Computed values

Ta3Pb (Pm-3n, cubic), Nb_Ta, with 4.17% niobium
functional: GGA-PBEsol
remark: doubtful
D(E) averaged from about 0.4 eV below to about 0.4 eV above EF: 0.884 states/eV per atom

CdZnSSe (P3m1), (11-20) surface, 4.0 Å film
functional: GGA-PBEsol
mean distance to the closest neighbouring atom: 2.331 Å
film thickness measured between the outermost atomic centers: 2.432 Å
closest atom–atom distance: 2.252 Å

LiOH (P4/nmm)
functional: rev-vdW-DF2
atomic volume: 9 Å^3/atom
lab value: volume = 9.08 Å³/atom (diffraction)

zinc-blende GaAs (F-43m)
functional: PBE0@PBE
calculated widest gap in the density of states around EF: 1.900 eV
calculated HOMO-LUMO energy gap ΔEHL: 1.900 eV
lab value: band gap = 1.4 eV (cubic, 298 K)

Mg3Au (P63/mmc)
functional: GGA-PBE
D(E) averaged from about 0.2 eV below to about 0.2 eV above EF: 0.299 states/eV per atom

ZrWC2(11-20) surface (P-6m2, hexagonal), d_slab = 9.3 Å
functional: LDA
remark: doubtful: it includes the strain energy of another functional's geometry
E_surf: 3.9 J m⁻²

ε-Au3In(100) surface, d_slab = 9.4 Å
functional: r²SCAN
D(E) averaged from about 0.2 eV below to about 0.2 eV above EF: 0.386 states/eV per atom

Bi2Sb2S3Te3 (C2/m, monoclinic), two-dimensional crystal, 2 monolayers
functional: PBE+D3(BJ)
E_vac − E_CBM: 4.7 eV

Au5Sn (R32), Cd substituting for Sn, 1 in 4
functional: r²SCAN
lattice parameter a: 5.100 Å
c-axis length: 14.63 Å
average of the 12 shortest interatomic distances from the doping site: 2.945 Å
ΔV_atom/V_atom: -0.538 %

Pt3Se2Te4 (Cm, monoclinic)
functional: r²SCAN
lattice parameter a: 12.95 Å
unit-cell edge length b: 3.950 Å
c-axis length: 8.837 Å

dreyerite (bismuth orthovanadate)
functional: GGA-PBEsol
atomic volume: 14 Å^3/atom
lab value: volume = 14.63 Å³/atom (diffraction)

rhombohedral chromium(III) bromide, two-dimensional crystal, 2 monolayers
functional: rev-vdW-DF2
E_vac − E_CBM: 4.9 eV

Mo2SiGe(100) surface (P2_1, monoclinic), d_slab = 4.9 Å
functional: GGA-PBEsol
remark: doubtful: it includes the strain energy of another functional's geometry
E_surf: 2.0 J m⁻²

24R-carborundum (R3m, rhombohedral), B_Si (site 4 of 8), with 12.5% boron
functional: GGA-PBE
lattice parameter a: 3.084 Å
c-axis length: 60.22 Å
average of the 4 shortest interatomic distances from the doping site: 1.931 Å
ΔV_atom/V_atom: -2.593 %

Ge5SiC2 (R3m, rhombohedral)
functional: GGA-PBEsol
D(E) averaged from about 0.4 eV below to about 0.4 eV above EF: 0.131 states/eV per atom

GeSiN2O (Cm, monoclinic), neutral V_O (next to 2 Ge), 30-atom supercell, elemental reference states
functional: GGA-PBE
E_f: 3.0 eV

In2GaAlP4 (Pm, monoclinic)
functional: GGA-PBEsol
remark: doubtful
static εr: 13

lanthanum tritelluride, neutral V_Te (4-fold site) in a sheet, 32-atom simulation cell
functional: GGA-PBEsol
separation of the outermost nuclei along the surface normal: 7.738 Å
mean radial shift ⟨Δr⟩ of the defect's first neighbours (negative if inward): 0.261 Å
largest displacement of a host atom: 0.365 Å

Nb2CN (R-3m, rhombohedral)
functional: GGA-PBE
lattice parameter a: 3.154 Å
c-axis length: 15.50 Å
density ρ: 7.900 g cm⁻³
mean distance to the closest neighbouring atom: 2.206 Å
closest atom–atom distance: 2.178 Å

rutile germanium oxide (P4_2/mnm, tetragonal)
functional: HSE06@PBE
calculated lowest direct bandgap: 3.315 eV
lab value: band gap = 4.68 eV (rutile, 10 K, optical absorption)

PbSiGe2 (P3m1, trigonal), neutral V_Si, 36-atom simulation cell
functional: GGA-PBE
D(E) averaged from about 0.4 eV below to about 0.4 eV above EF: 0.220 states/eV per atom

SnGe2 (P-3m1, trigonal), Sb_Sn, sublattice concentration 1/8
functional: LDA
remark: doubtful: it includes the strain energy of another functional's geometry
energy of substitution: 0.2 eV

HgMgSe2 (P6_3mc, hexagonal)
functional: HSE06@PBE
calculated widest gap in the density of states around EF: 1.065 eV
calculated HOMO-LUMO energy gap ΔEHL: 1.065 eV

Si3CO8 (C2, monoclinic), In_Si (site 2 of 2), sublattice concentration 1/12
functional: GGA-PBEsol
net spin magnetisation per cell: 1 μB
highest spin magnetic moment among all atomic sites: 0.162 μB

WSSe (R3m, rhombohedral), two-dimensional crystal, 2 monolayers
functional: SCAN
remark: doubtful
valence band maximum below the vacuum level: 4.5 eV

Ge3Si3N8 (R3, rhombohedral)
functional: GGA-PBEsol
lattice parameter a: 9.373 Å
c-axis length: 11.51 Å

wurtzite MgO (P63mc), (11-20) surface, 6.6 Å film
functional: HSE06
valence band maximum below the vacuum level: 6.7 eV
lab value: MgO (Fm-3m): ionisation energy = 6.7 eV (MIES)

TaWO4 (Cmmm, orthorhombic), Br_O (next to 2 Ta and 1 W), with 12.5% bromine
functional: r²SCAN
lattice parameter a: 8.588 Å
unit-cell edge length b: 6.811 Å
c-axis length: 2.804 Å
average of the 3 shortest interatomic distances from the doping site: 2.681 Å
ΔV_atom/V_atom: 20.25 %

Ti (Fm-3m), (001) surface, 10.1 Å film
functional: CHGNet 0.3.0 (machine-learned potential)
E_surf: 0.8 J m⁻²
lab value: Ti (P63/mmc): mean surface energy = 1.7 J/m²

YGe2SbTe5 (P3m1, trigonal), As_Te (next to 3 Sb), with 20% arsenic
functional: rev-vdW-DF2
calculated HOMO-LUMO energy gap ΔEHL: 0.000 eV

FeNi2(110) surface (I4/mmm, tetragonal), d_slab = 3.6 Å
functional: EAM (force field)
E_surf: 1.8 J m⁻²

MgS2 (R-3m, rhombohedral)
functional: GGA-PBEsol
remark: doubtful: it includes the strain energy of another functional's geometry
formation energy per atom: -0.9 eV atom⁻¹